First-principles data

tetragonal La2NiTiO6 (P4/mmm); GGA-PBEsol; mean density of states in a window of roughly ±0.2 eV centred on E_F 0.202 states/eV per atom; largest on-site spin moment 0.065 Bohr magnetons; spin polarization ratio near the Fermi energy 5.98 %; vs measured: La2NiTiO6 (P21/c): ordered moment = 2.05 μB (for Ni, 1.5 K, neutron powder diffraction)
tetragonal BaCuNiP2 (I-4m2); GGA-PBEsol; mean density of states in a window of roughly ±0.2 eV centred on E_F 0.590 states/eV per atom
rhombohedral AgAlTe2 (R3m); rev-vdW-DF2; mean density of states in a window of roughly ±0.2 eV centred on E_F 0.418 states/eV per atom; average electron speed at the Fermi level 6.122 10⁵ m/s
lonsdaleite (C), -0.8% biaxial strain in the (0001) plane; non-SCC DFTB (tight binding); CBM effective mass 0.46 m_0; vs measured: unstrained C (diamond, Fd-3m): electron mass = 0.386 m_e (single crystal, conductivity, time-resolved cyclotron resonance)